Calculated properties

| Compound | Space group | Case | Theory | Remark | Calculated E_gap [eV] | measured |
|---|---|---|---|---|---|---|
| Bi2As2Se3Te3 | Cm, No. 8 | - | HSE06+D3(BJ) | - | 0.19 | - |
| (1 0 1)-oriented FeCu4Al5 surface | P4/mmm, No. 123 | thickness t = 5.7 Å | DFT (PBEsol) | doubtful | 0.00 | - |
| boron nitride | P-6m2, No. 187 | - | GLLB-SC | - | 7.24 | optical gap = 6.04 eV (deep-UV cryogenic micro-photoluminescence of the exciton) |
| (0001)-oriented hexagonal sodium bismuthide surface | P63/mmc, No. 194 | thickness t = 9.6 Å | r2SCAN meta-GGA | - | 0.56 | Na3Bi (monolayer (single triple layer), (001) oriented, P63/mmc): band gap = 0.44 eV (monolayer, film, 5 K, scanning tunnelling spectroscopy) |
| sudovikovite (platinum diselenide) | - | nanosheet, N = 2 layers | r2SCAN+D3(BJ) | - | 0.64 | PtSe2 (P-3m1): band gap = 1.1 eV (film, 2 layers, 77 K, scanning tunnelling spectroscopy) |
| oP10-chromium tetraboride | - | - | DFT (PBEsol) | - | 0.00 | - |
| (1 1 0)-oriented fluorite-type lanthanum dihydride surface | - | thickness t = 9.9 Å | r2SCAN meta-GGA | - | 0.00 | bulk LaH2 (Fm-3m): band gap = 0 eV (a metal, no gap) |
| (11-20)-oriented hexagonal close-packed ruthenium surface | - | thickness t = 5.4 Å | DFT (PBE) | - | 0.00 | bulk Ru (P63/mmc): band gap = 0 eV (a metal, no gap) |
| Zr4S4TeSe3 | - | nanosheet | DFT (PBEsol) | - | 0.26 | - |
| (11-20)-oriented aluminum monoxycarbide surface | P-6m2, No. 187 | thickness t = 6.9 Å | r2SCAN+rVV10 | - | 2.65 | - |
| (0 1 0)-oriented Zr2Ti2NbN5 surface | Immm, No. 71 | thickness t = 8.8 Å | DFT (PBE) | - | 0.00 | - |
| MoSTe | Cm, No. 8 | nanosheet, N = 2 layers | r2SCAN meta-GGA | - | 1.04 | - |
| lead bromide | Cmce, No. 64 | nanosheet, N = 2 layers | DFT-LDA | - | 2.41 | bulk PbBr2 (Pnma): band gap = 4.1 eV (8 K, two-photon excitation spectroscopy) |
| (1 0 0)-oriented Pb3CdTe4 surface | C2/m, No. 12 | thickness t = 21.9 Å | HSE06@PBE | - | 0.93 | - |
| monoclinic indium germanate | - | - | HSE06 hybrid DFT | - | 3.47 | band gap = 4.43 eV |
| (10-10)-oriented cesium cadmium bromide surface | P63/mmc, No. 194 | thickness t = 6.6 Å | RPBE | - | 3.34 | bulk CsCdBr3 (P63/mmc): optical gap = 4.1 eV (experimental value quoted from earlier work) |